First-principles data

| formula | space group | theory | cell volume per atom [A^3/atom] | observed |
|---|---|---|---|---|
| FeB (iron monoboride) | Pnma, #62 | PET-OMat-S (machine-learned potential) | 8.0 | volume = 8.23 Å³/atom (300 K, diffraction) |